{"compound": "ScTh", "space_group": "P4/mmm", "method": "r2SCAN", "volume [Å³/atom]": 28.5}
{"compound": "wurtzite CuCl", "space_group": "P63mc", "method": "MACE-MPA-0+D3(BJ) (machine-learned potential)", "volume [Å³/atom]": 18.8, "measured": "volume 21.25 Å³/atom (diffraction)"}
{"compound": "Al2BInPSb3", "space_group": "Amm2", "method": "SevenNet-0 (machine-learned potential)", "volume [Å³/atom]": 25.5}
{"compound": "α-quartz O2Si", "method": "MACE-MPA-0 (machine-learned potential)", "volume [Å³/atom]": 13.4, "measured": "volume 12.55 Å³/atom (diffraction)"}
{"compound": "C5Sn3", "space_group": "P-43m", "method": "PET-MAD-S 1.6 (machine-learned potential)", "volume [Å³/atom]": 12.9}
{"compound": "S3SeSn2", "space_group": "Cm", "method": "MACE-MPA-0+D3(BJ) (machine-learned potential)", "volume [Å³/atom]": 23.0}
{"compound": "CrMoN6W4", "space_group": "P1", "method": "PET-OMat-S (machine-learned potential)", "volume [Å³/atom]": 10.0}
{"compound": "As4BGa3", "space_group": "P-43m", "method": "r2SCAN", "volume [Å³/atom]": 20.4}
{"compound": "BGa2P3", "space_group": "Pm", "method": "SevenNet-0+D3(BJ) (machine-learned potential)", "volume [Å³/atom]": 16.8}
{"compound": "normal spinel Al2MgO4", "method": "rSCAN", "volume [Å³/atom]": 9.4, "measured": "volume 9.45 Å³/atom (diffraction)"}
{"compound": "LiNbO3-type O3SnZn", "space_group": "R3c", "method": "PBEsol", "volume [Å³/atom]": 11.3}
{"compound": "BaCuNiAs2", "space_group": "I-4m2", "method": "SevenNet-l3i5 (machine-learned potential)", "volume [Å³/atom]": 20.6}